W2Ba3O9 (R-3c) by r2SCAN meta-GGA → cell volume per atom 14.9 Å³ per atom; vs observed: volume = 14.77 Å³/atom (diffraction)
Mo3W4Ta2 (P4/nmm) by GGA-PBEsol → cell volume per atom 15.9 Å³ per atom
RbKPbSnBr2Cl4 (P21/m) by r²SCAN+rVV10 → cell volume per atom 30.1 Å³ per atom
Co4CaB (P6/mmm) by r2SCAN meta-GGA → cell volume per atom 12.6 Å³ per atom
MgBi2Te4 (Fd-3m) by r²SCAN+rVV10 → cell volume per atom 36.1 Å³ per atom
VK3O4 (P2_13) by r2SCAN meta-GGA → cell volume per atom 17.6 Å³ per atom; vs observed: VK3O4 (I-42m): volume = 17.82 Å³/atom (diffraction)
MoW12Ta3N24 (P-31m) by GGA-PBEsol → cell volume per atom 10.9 Å³ per atom
Ti13Sc3C14 (Pm-3m) by r2SCAN meta-GGA → cell volume per atom 11.2 Å³ per atom
Cu4S3 (P-3m1), no spin by r2SCAN meta-GGA → cell volume per atom 17.7 Å³ per atom
AlLi2CsO3 (Ama2) by r2SCAN meta-GGA → cell volume per atom 13.1 Å³ per atom
AuAg2F (R3m) by r2SCAN meta-GGA → cell volume per atom 15.9 Å³ per atom
Bi2S3 (R-3m) by HSE06+D3 → cell volume per atom 27.0 Å³ per atom; vs observed: Bi2S3 (Pnma): volume = 25.36 Å³/atom (diffraction)